First-principles data

MnAgTe2 [#160] was studied in SCAN (remark: not the ground state), where its magnetic moment per atom equals 1.00 μB per atom.

Ag2Au6Mn [#12] (-2.4% biaxial strain parallel to (100)) was studied in DFT-r2SCAN, where its magnetic moment per atom equals 0.49 μB per atom.

Ta2MnFeIr2Al2 [P-4m2] was studied in DFT-PBEsol, where its magnetic moment per atom equals 0.12 μB per atom.

When Sr2La2NiW2O12 (R-3) is measured, the saturation moment per atom is 0.1016 μB (powder, 2 K, SQUID saturation magnetization). Sr2La2NiW2O12 [R-3m] was studied in BLYP, where its magnetic moment per atom equals 0.11 μB per atom.

Within DFT-PBEsol, SnCoRhTi [#160] is found to have a magnetic moment per atom of 0.00 μB per atom.

Within DFT-PBEsol, GaScGd [#139] (cell parameters taken from GdScSi) is found to have a magnetic moment per atom of 2.44 μB per atom.

Within rMS-RPBEl, RhCoMnHf [#216] (+0.5% uniaxial strain parallel to [001]) is found to have a magnetic moment per atom of 1.29 μB per atom.

Within DFT-HSE06, AlCuCoRu [#99] ([001]–[110] shear strain: +2.25%) (remark: doubtful: the run may have ended in a false, metastable or unconverged electronic or spin state) is found to have a magnetic moment per atom of 0.63 μB per atom.

Within OFR2, MnCa2O3 [#71] is found to have a magnetic moment per atom of 0.00 μB per atom.

Within DFT-PBEsol, NiNaBaF6 [#5] (cell parameters taken from BaCuNiF6) is found to have a magnetic moment per atom of 0.11 μB per atom.

Au2U [#65] (+3% equibiaxial strain in (001), other strain components zero) was studied in r2SCAN-L, where its magnetic moment per atom equals 0.00 μB per atom.

Within BLYP, NbCrBa2O6 [#225] (remark: not the ground state) is found to have a magnetic moment per atom of 0.30 μB per atom.